DFT results

* hexagonal LuAuSn [P63mc, No. 186]: MACE-MPA-0 (machine-learned potential) atomic volume 23.0 A^3/atom; vs experiment: LuAuSn (F-43m): volume 23.58 Å³/atom (diffraction)
* marcasite FeS2 [Pnnm], +2% biaxial strain in the (001) plane, other dimensions held: PBE (remark: without LO-TO splitting) maximum zone-center phonon frequency (no LO-TO splitting) 425 cm⁻¹; vs experiment: unstrained FeS2 (Pnnm): highest zone-centre phonon 455 cm⁻¹ (Raman scattering)
* trigonal MgCd2SeTe2 [P3m1, No. 156], uniaxial strain ∥ [1-100]: -1.6%: PBEsol (remark: doubtful) one-third of the trace of the high-frequency dielectric tensor 7.528, static refractive index n(0) averaged over directions 2.744
* Zn2Te3O8 [C2/c]: HSE06@PBE theoretical minimum vertical band gap 4.828 eV
* half-Heusler HfNiSn [F-43m]: PET-OMat-S (machine-learned potential) polycrystalline longitudinal elastic wave velocity v_l 4.767 km/s, polycrystalline shear wave velocity 2.739 km/s, Debye temperature Θ_D from the average sound velocity 339.7 K
* HfTiN2O [Cm]: r2SCAN (remark: doubtful) CBM effective mass 1.80 m₀
* tetragonal SrCoNO2 [P4/mmm, No. 123]: PET-OMat-S (machine-learned potential) wavenumber of the lowest-lying optical phonon at the Brillouin zone centre (negative if imaginary) -130.4 cm⁻¹
* IrNiCu2Al4 [Pmmm]: r2SCAN (remark: doubtful: it includes the strain energy of another functional's geometry) formation enthalpy -0.55 eV per atom
* monoclinic NbMo2GeSi5 [Cm, No. 8]: MACE-MPA-0 (machine-learned potential) (remark: without LO-TO splitting) maximum zone-center phonon frequency (no LO-TO splitting) 387 cm⁻¹
* tetragonal Li2TaNbO6 [I4mm, No. 107], ε_biax = +0.75% in the (001) plane: PET-OMat-S+D3(BJ) (machine-learned potential) atomic volume 12.8 A^3/atom
* rhombohedral PtAgCu2 [R3m, No. 160]: PBE electronic density of states near the Fermi level (within about 0.2 eV) 0.342 states/eV per atom, mean Fermi velocity ⟨v_F⟩ 8.753 10⁵ m/s
* Nb8VRu4Sn [I4/mcm]: PBE max. atomic spin moment m_s 0.000 Bohr magnetons
* anatase-type SnO2 [I41/amd, No. 141], ε_biax = -1.5% in the (100) plane: GW (G₀W₀@PBE) theoretical minimum vertical band gap 3.807 eV; vs experiment: SnO2 (P42/mnm): band gap 3.6 eV (n-type)
* NbWSe4, 2D sheet, in-plane ε_xx = ε_yy = +0.5%: MACE-MPA-0 (machine-learned potential) strain energy 0.723 meV/atom, mean normal membrane stress (tension positive) 0.691 N/m
* trigonal Al2Cu [P-3m1, No. 164], ε_biax = +4.5% in the (11-20) plane: PBE (remark: without LO-TO splitting) maximum zone-center phonon frequency (no LO-TO splitting) 288 cm⁻¹
* monoclinic As4P3Cl3 [Pc, No. 7], +2.25% biaxial (001) strain at constant perpendicular cell length: HSE06@PBE theoretical minimum vertical band gap 1.237 eV
* orthorhombic Si3Ge2Sn [Imm2, No. 44], ε_biax = -2.4% in the (001) plane: PBEsol strain energy 11.53 meV/atom, average in-plane stress (tensile positive) -3.374 GPa
* CoNi3Si4 [Pm]: PBEsol electronic density of states near the Fermi level (within about 0.2 eV) 0.275 states/eV per atom
* wurtzite GaN [P63mc], +1% biaxial strain in the (0001) plane: Tersoff (force field) atomic volume 11.5 A^3/atom; vs experiment: unstrained GaN (P63mc): volume 11.52 Å³/atom (diffraction)
* tetragonal Ca3Hf3Ge2C2 [P-4m2, No. 115]: PET-MAD-S 1.6 (machine-learned potential) formation enthalpy -0.35 eV per atom
* ordered WSe1.5Te0.5, 2D sheet, in-plane ε_xx = ε_yy = +1%: LDA+SOC (remark: doubtful) E_vac − E_CBM 4.25 eV
* orthorhombic Ir4Ni2Ge3 [Amm2, No. 38]: PET-OMat-S (machine-learned potential) bulk elastic modulus 214 GPa
* InGa3As2Sb2 [Pm]: SevenNet-0 (machine-learned potential) Debye temperature Θ_D from the average sound velocity 196.9 K
* rock-salt MgS [Fm-3m], +3% biaxial strain in the (001) plane: PBE wavenumber of the lowest-lying optical phonon at the Brillouin zone centre (negative if imaginary) 153.8 cm⁻¹, one-third of the trace of the high-frequency dielectric tensor 5.381, static refractive index n(0) averaged over directions 2.320, optical birefringence (extraordinary minus ordinary) -0.026; vs experiment: unstrained MgS (Fm-3m): refractive index 2.268 (at 589 nm, 298 K); unstrained MgS (rock-salt, Fm-3m): electronic permittivity 5.11
* zinc-blende HgTe, uniaxial strain ∥ [110]: -0.8%: PBE (remark: without LO-TO splitting) maximum zone-center phonon frequency (no LO-TO splitting) 98 cm⁻¹; vs experiment: HgTe (zinc blende, F-43m): highest zone-centre phonon 116 cm⁻¹ (film, 1.5 K, resonant Raman scattering)
* rhombohedral ZnHgSeTe [R3m, No. 160]: SevenNet-0 (machine-learned potential) bulk elastic modulus 40 GPa
* WO2, 2D sheet: r2SCAN E_vac − E_CBM 5.04 eV
* open-framework Si (Si24), ε_biax = -2.25% in the (001) plane: spline MEAM (force field) atomic volume 20.6 A^3/atom; vs experiment: unstrained Si (Fd-3m): volume 20.02 Å³/atom (diffraction)
* rhombohedral CoNi3Al4 [R-3m, No. 166], ε_biax = -1.5% in the (0001) plane: CHGNet 0.3.0 (machine-learned potential) strain energy 4.205 meV/atom, average in-plane stress (tensile positive) -3.769 GPa
* WS2, 2D sheet, in-plane ε_xx = ε_yy = +2%: Stillinger-Weber (force field) strain energy 10.37 meV/atom, mean normal membrane stress (tension positive) 2.831 N/m
* orthorhombic PtPd7Si4 [Pmm2, No. 25]: SevenNet-0 (machine-learned potential) formation enthalpy -0.62 eV per atom
* monoclinic ordered Sc0.5In0.5N [C2/m, No. 12]: SevenNet-0 (machine-learned potential) atomic volume 12.3 A^3/atom